First-principles data

PBE+U run on monoclinic Na₈Fe₅O₁₀ (Cm) finished: volume = 14.3 Å³/atom
MACE-MPA-0+D3(BJ) (machine-learned potential) run on rhombohedral Ga₂NP (R3m) finished: volume = 15.6 Å³/atom
GGA-PBEsol run on monoclinic Hf₅SnN₆ (C2/m) finished: volume = 12.1 Å³/atom
LDA run on SiBr3 (C2/m) finished: volume = 30.6 Å³/atom; vs measured: volume = 33.76 Å³/atom (173 K, diffraction)
GGA-PBEsol run on orthorhombic zirconium disulfide (Pca2₁), -1.5% uniaxial strain along [100] finished: volume = 19.4 Å³/atom
PET-MAD-S 1.6 (machine-learned potential) run on rhombohedral Li₂Co₃SbO₈ (R3̄m) finished: volume = 9.6 Å³/atom
GGA-PBEsol run on orthorhombic ordered PbZr₀.₅Ti₀.₅O₃ (Pmm2) finished: volume = 13.6 Å³/atom
PBE+D3(BJ) run on trigonal HfSSe (P3m1), +3% uniaxial strain along [0001] finished: volume = 23.5 Å³/atom
PET-MAD-S 1.6 (machine-learned potential) run on BaSnGe3O9 (P-6c2), at 16 GPa finished: volume = 13.6 Å³/atom; vs measured: BaSnGe3O9 (P-6c2) at ambient pressure: volume = 15.04 Å³/atom (diffraction)
r²SCAN run on cementite-type Pd₃P, -1.6% uniaxial strain along [010] finished: volume = 14.6 Å³/atom; vs measured: unstrained Pd3P (Pnma): volume = 14.35 Å³/atom (diffraction)
MACE-MPA-0 (machine-learned potential) run on sinoite (disilicon dinitride oxide), +2% biaxial strain in the (100) plane finished: volume = 12.6 Å³/atom; vs measured: unstrained Si2N2O (Cmc21): volume = 11.76 Å³/atom (diffraction)
GFN1-xTB (tight binding) run on rhombohedral ordered AlP₀.₄As₀.₆ (R3m) finished: volume = 21.5 Å³/atom
GGA-PBE run on trigonal Ga₂AlP₃ (P3m1) finished: volume = 20.9 Å³/atom
MS2 run on orthorhombic Sr₂TiPbO₆ (Amm2) finished: volume = 13.9 Å³/atom
GGA-PBEsol run on zircon-type thorium germanate, -1% uniaxial strain along [100] finished: volume = 14.2 Å³/atom; vs measured: unstrained ThGeO4 (I41/amd): volume = 14.24 Å³/atom (diffraction)
r²SCAN run on monoclinic ordered Hf₀.₅Zr₀.₅S₁.₇₅Se₀.₂₅ (Cm) finished: volume = 23.8 Å³/atom
AM05 run on orthorhombic HfSnO₄ (Cmmm) finished: volume = 12.4 Å³/atom
GGA-PBE run on rhombohedral KLaTe₂ (R3̄m), +2% uniaxial strain along [1-100] finished: volume = 40.0 Å³/atom; vs measured: unstrained KLaTe2 (R-3m): volume = 38.36 Å³/atom (diffraction)
GGA-PBEsol run on tetragonal CsKAgInCl₆ (I4̄m2) finished: volume = 27.5 Å³/atom
r²SCAN run on honeycomb sodium iridate finished: volume = 11.3 Å³/atom
WC run on chalcopyrite MgSnAs₂ finished: volume = 28.1 Å³/atom
SevenNet-l3i5 (machine-learned potential) run on tetragonal AgScBi₂O₇ (I4̄m2), at 2.5 GPa finished: volume = 15.0 Å³/atom
GFN1-xTB (tight binding) run on Bi4Te3SSe2 (Pm), -2% uniaxial strain along [001] finished: volume = 27.1 Å³/atom
GGA-PBEsol run on orthorhombic barium stannate (Imma), started as Pnma finished: volume = 14.0 Å³/atom; vs measured: BaSnO3 (Pm-3m): volume = 13.87 Å³/atom (diffraction)
SevenNet-l3i5 (machine-learned potential) run on cubic Pb₂LaNbO₆ (Fm3̄m) finished: volume = 16.4 Å³/atom
r²SCAN run on trigonal ZrWAlC (P3̄m1), P3m1 order with 0% unlike pairs finished: volume = 15.2 Å³/atom
GGA-PBEsol run on tetragonal sodium bismuth sulfide (P4/mmm) finished: volume = 22.4 Å³/atom
GGA-PBEsol run on cubic Sr₂WReO₆ (Fm3̄m) finished: volume = 12.5 Å³/atom
GGA-PBE run on orthorhombic Ga₂AlSb₃ (Imm2), +3.6% biaxial strain in the (001) plane finished: volume = 31.3 Å³/atom
GGA-PBEsol run on orthorhombic BC₂N (P222₁), -0.8% biaxial strain in the (010) plane finished: volume = 5.8 Å³/atom
GGA-PBEsol run on ScMoGa2 (Pmm2) finished: volume = 16.7 Å³/atom
GGA-PBE run on Ge3C (P-4m2) finished: volume = 17.6 Å³/atom